Ba4SrAu in P21/m
functional: r2SCAN
lattice parameter a: 7.120 Å
lattice parameter b: 8.736 Å
c lattice constant: 10.67 Å
volumetric mass density: 4.254 g/cm^3
⟨d_NN⟩: 3.444 Å
lattice angle β of the conventional cell: 101.2 degrees

GaSnBi, slab cut parallel to the (110) plane, about 12 Å thick
functional: HSE06
remark: doubtful
N(E) within ~0.2 eV of E_F: 0.356 states/eV per atom

Cd3S2Te in Cm, Mn substituting for Cd (next to 3 S and 1 Te), 1 in 15
functional: Hartree-Fock
total spin moment per cell: 5 Bohr magnetons
maximum local spin moment: 4.717 Bohr magnetons

β-ZrSi (100) in Cmcm, 9.3 Å film
functional: TM
N(E) within ~0.2 eV of E_F: 0.744 states/eV per atom

CsCaP in P4/nmm, Sc_Ca center, 1 in 8
functional: r²SCAN+rVV10
calculated largest energy gap near the Fermi level: 1.762 eV
calculated HOMO-LUMO gap: 0.000 eV

ScHf₃C₂S₂ in P3m1
functional: MACE-MPA-0 (machine-learned potential)
ΔE_f: -1.39 eV atom⁻¹

In₃AlP₂Sb₂ in P1, Si_Al center (next to 3 P and 1 Sb), 1 in 4
functional: PBEsol
remark: doubtful: it includes the strain energy of another functional's geometry
substitutional energy: 1.34 eV

LaAg₅Zn₇ (100) in C2, 4.6 Å film
functional: HSE06
remark: doubtful: it includes the strain energy of another functional's geometry
surface energy σ: 1.02 J/m^2

ZrSnTe4 in Imma, neutral Sn vacancy, 24-atom cell, from the pure elements
functional: r²SCAN+SOC
remark: doubtful: it includes the strain energy of another functional's geometry
defect formation enthalpy ΔH_f: 1.95 eV

TiPt (001) in Pnma, 10.9 Å film
functional: r2SCAN
work function φ: 4.03 eV

Ni₃PtO₈ in P-3m1
functional: PET-OMat-S (machine-learned potential)
remark: doubtful: it includes the strain energy of another functional's geometry
mixing enthalpy with respect to P-3m1 NiO₂ and P-3m1 PtO₂: 7.951 meV/atom

Sr₂TaNbN₂O₄ in I4
functional: HSE06
Debye temperature from elastic wave velocities: 516.0 K

RhCu₂In in I-4m2
functional: r2SCAN
N(E) within ~0.2 eV of E_F: 0.324 states/eV per atom
mean Fermi velocity ⟨v_F⟩: 7.887 10⁵ m/s

Co₂Ni₂GeSi₃ in Pm, neutral V_Si center (next to 4 Co, 2 Ge and 2 Ni), 32-atom cell
functional: HISS
N(E) within ~0.4 eV of E_F: 0.194 states/eV per atom

β-Sn3N4 in P63/m
functional: PBEsol
mean atomic volume: 16.6 A^3/atom

Ti₂W₃, slab cut parallel to the (0001) plane, about 9 Å thick ({111} on the underlying cubic axes), with Ge for the outermost Ti
functional: v2-sregTM
calculated band-gap energy: 0.00 eV

RhPdIn₂ in P4/mmm, neutral Pd_In center, 32-atom cell, from the pure elements
functional: PBEsol
defect formation enthalpy ΔH_f: 0.25 eV

La₃AgSnS₇ in P6₃, Br_S center (site 3 of 3), 1 in 28
functional: SevenNet-0 (machine-learned potential)
substitutional energy: -0.37 eV

Ta₄NbMo₃ in Pmmm, neutral Ta_Nb center, 32-atom cell
functional: PBEsol
N(E) within ~0.4 eV of E_F: 0.912 states/eV per atom

chalcopyrite ZnSiAs2 in I-42d, Ga substituting for Si, 25% Ga
functional: mBJ
calculated largest energy gap near the Fermi level: 1.660 eV
calculated HOMO-LUMO gap: 0.000 eV
experimental value: undoped ZnSiAs2 (chalcopyrite, I-42d): band gap 1.74 eV (300 K)

Be₂Hf in Cmmm
functional: r2SCAN
N(E) within ~0.4 eV of E_F: 0.522 states/eV per atom

Nb₄ZnAlC₂ in P-6m2, neutral V_Nb center (site 1 of 2), 32-atom cell
functional: r²SCAN+SOC
N(E) within ~0.4 eV of E_F: 0.403 states/eV per atom

Heusler ErCu₂In
functional: PBEsol
mean atomic volume: 17.4 A^3/atom
experimental value: volume 17.58 Å³/atom (diffraction)

Cd4Zn3Te7 in Imm2
functional: HSE06
calculated largest energy gap near the Fermi level: 1.679 eV
calculated HOMO-LUMO gap: 1.679 eV